* yavapaiite-type BaMoO₈P₂: HSE06 hybrid DFT theoretical direct gap E_g^dir 2.10 eV, D_calc 4.09 g/cm3
* Sm2(CN2)3 [C2/m]: r2SCAN+rVV10 bulk modulus B_0 108 GPa
* Ba₂₄FeO₄₀Sn₇ [C2, No. 5]: r2SCAN meta-GGA ΔE_f -2.55 eV/atom
* MgNZr₃ [Pm3̄m, No. 221], (110) surface: r2SCAN meta-GGA surface energy per unit area 2.05 J/m^2
* PdSiZr₄ [P4/mcc, No. 124], (100) surface: r2SCAN meta-GGA surface energy per unit area 1.85 J/m^2
* Ca₇CoO₄₈Pt₂₄ [Cmmm, No. 65]: r2SCAN meta-GGA (remark: the magnetic order is undecided) net magnetization 0.04 μ_B/atom
* BaHf7AsO16 [P1], (1-11) surface: r2SCAN meta-GGA surface energy per unit area 1.12 J/m^2
* Au₂Y₃ [P4/mbm, No. 127]: r2SCAN meta-GGA D_calc 8.68 g/cm3, E_coh 4.60 eV/atom
* N₆ScTi₄ [C2/m, No. 12], (131) surface: r2SCAN meta-GGA E_vac − E_F 3.50 eV
* pyrochlore Ge₂In₂O₇: the Wannier-Mott model (on r2SCAN's masses and permittivity) (remark: by the Wannier-Mott model) theoretical exciton binding energy included in the optical gap 0.14 eV
* OZr₃ [R32, No. 155]: r2SCAN meta-GGA elongation of the equilibrium morphology 1.05, flatness of the equilibrium crystal shape 1, mean specific surface energy of the Wulff polyhedron 1.86 J/m^2, formation energy of a 5 nm nanoparticle -1.256 eV/atom, sphericity Ψ of the equilibrium particle shape 0.95
* SeSi [Pnma, No. 62]: r2SCAN+rVV10 D_calc 4.06 g/cm3, energy above the convex hull of competing phases 404 meV atom⁻¹, E_coh 3.73 eV/atom
* pyrochlore Gd₂O₇Sn₂: HSE06 hybrid DFT theoretical direct gap E_g^dir 4.53 eV, theoretical fundamental gap including spin–orbit effects 4.52 eV; vs measured: band gap = 4.9 eV (experimental value quoted from Pei et al.)
* NiPt₅ [Cmmm, No. 65], (131) surface: r2SCAN meta-GGA E_vac − E_F 5.43 eV
* CuInMgTe₃ [Cm, No. 8]: r2SCAN+rVV10 splitting between the lowest and next conduction bands at the conduction band minimum 1.70 eV, minimum splitting between the top two valence bands near the VBM 0.04 eV, lowest hole effective mass in any crystal direction 0.23 m_e, highest hole effective mass in any crystal direction 12.64 m_e, depth of the highest opposite-spin valence state below the valence band maximum 0.00 eV, vertical energy spacing from the valence band edge to the next band below 0.09 eV
* Li₂Mn₃O₇ [P1̄, No. 2]: r2SCAN+U theoretical band gap 2.08 eV